Calculated properties

HSE06 predicts that MgCdZnTe$_{3}$ (space group P6$_{3}$mc) has a theoretical energy gap of 1.91 eV.
r2SCAN gives wurtzite CdTe (space group P63mc) a theoretical energy gap of 1.21 eV. Experimentally, CdTe (P63mc) has a band gap of 1.47 eV (film, UV-Vis absorption).
OFR2 gives MoSi2-type Au2Al (space group I4/mmm) (+1.6% uniaxial strain along [110], other dimensions held) a theoretical energy gap of 0.00 eV. Experimentally, unstrained Au2Al (phase not stated) has a band gap of 0 eV (metallic, no gap).
SCAN predicts that Li$_{2}$HgSiS$_{2}$Se$_{2}$ (space group C2) has a theoretical energy gap of 1.74 eV.
HSE06 predicts that Mg$_{2}$Zr$_{2}$Hg (space group I4/mmm) has a theoretical energy gap of 0.00 eV.
HSE06 predicts that ZrPtGe2 (space group P4/nmm) has a theoretical energy gap of 0.00 eV.
HSEsol predicts that BaSrAuGa (space group R3m) (keeping the BaSrIrGa lattice) has a theoretical energy gap of 0.00 eV.
HISS gives Ca$_{3}$SrTaNbO$_{9}$ (space group P3m1) a theoretical energy gap of 5.30 eV.
TPSS predicts that LiScPtSn (space group F$\bar{4}$3m) has a theoretical energy gap of 0.75 eV.
LDA gives LiCd2AlSe4 (space group I-4) (at 2 GPa) a theoretical energy gap of 1.76 eV.
DSH predicts that CsKHgTe (space group F$\bar{4}$3m) has a theoretical energy gap of 2.88 eV.
HSE06 gives InAl$_{2}$B$_{2}$N$_{5}$ (space group Imm2) (under uniaxial strain of -1.5% in the [001] direction) a theoretical energy gap of 3.47 eV.
vdW-DF-cx predicts that ferroelectric LiTaO$_{3}$ (+1.5% equibiaxial strain in (0001)) has a theoretical energy gap of 3.61 eV. Measurements on unstrained LiTaO3 (R3c) find a band gap of 4.7 eV.
HSE12s gives Nb$_{2}$B (space group R$\bar{3}$m) (keeping the Zr$_{2}$B lattice) a theoretical energy gap of 0.00 eV.
r²SCAN+D3(BJ) gives SiP (space group P$\bar{3}$m1) (+1% equibiaxial strain in (0001)) a theoretical energy gap of 0.58 eV. In experiments on unstrained SiP (Cmc21), the band gap is 1.71 eV.
HSE06 gives BeO (space group P4$_{2}$/mnm) (biaxially strained by +2.4% in the (001) plane, cell otherwise fixed) a theoretical energy gap of 8.67 eV. As measured, unstrained BeO (wurtzite, P63mc) has a band gap of 10.6 eV.